According to PET-OMAD-S (machine-learned potential), RuN2 (Pnnm) (+4.5% uniaxial strain along [001]) has an energy difference ΔE with respect to the unstrained lattice of 14.71 meV per atom and a longitudinal stress in uniaxial tension (+) or compression (−) of 11.45 GPa. According to HSE, Mg2Ge4S3Se3 (#8) has an atomic volume of 21.1 Å^3/atom. According to GGA-PBEsol, PbSi5C6 (#157) has a single-crystal elastic constant C13 of 58.76 GPa, a single-crystal elastic constant C33 of 490.2 GPa, a single-crystal elastic constant C44 of 126.3 GPa, an isotropic Poisson ratio (VRH) of 0.190, a polycrystalline longitudinal sound velocity of 8.900 km s⁻¹ and a transverse sound velocity v_t of the polycrystalline aggregate of 5.504 km s⁻¹. At the HISS level, Y2PtCu (Amm2) (on the lattice of La2PtCu) shows a N(E) within ~0.2 eV of E_F of 0.565 states/eV per atom and an average v_F of 4.230 10⁵ m/s. At the PET-MAD-S 1.6 (machine-learned potential) level, PdAg5 (#65) (under biaxial strain of +0.8% in the (100) plane) shows an atomic volume of 17.1 Å^3/atom. According to GGA-PBEsol, In6PSb5 (#21) (remark: without LO-TO splitting) has a highest Γ-point phonon frequency of 284 cm-1. At the optB88-vdW level, wurtzite-stannite MgCu2SiSe4 shows an atomic volume of 23.1 Å^3/atom. Measurements on it find a volume of 21.98 Å³/atom (293 K, diffraction). According to LDA, Cu2InAlS4 (I-42m) (on the lattice of Cu2GaAlS4) has a calculated E_g^dir of 0.739 eV. According to PET-OMat-S+D3(BJ) (machine-learned potential), SrCa2Bi2 (#164) has a single-crystal elastic constant C44 of 23.16 GPa, an isotropic Poisson ratio (VRH) of 0.271, a polycrystalline longitudinal sound velocity of 3.068 km s⁻¹, a transverse sound velocity v_t of the polycrystalline aggregate of 1.719 km s⁻¹ and a θ_D^el of 171.2 K. At the WC level, ordered Ba0.5Sr0.5Si2 (#216) shows a hole effective mass m_h* harmonically averaged over directions of 0.281 m_0. At the HSE level, RhZnCu4 (F-43m) shows a calculated electronic band gap of 0.00 eV. According to GGA-PBEsol, RbAcSeTe (#160) has a static k value of 11.9.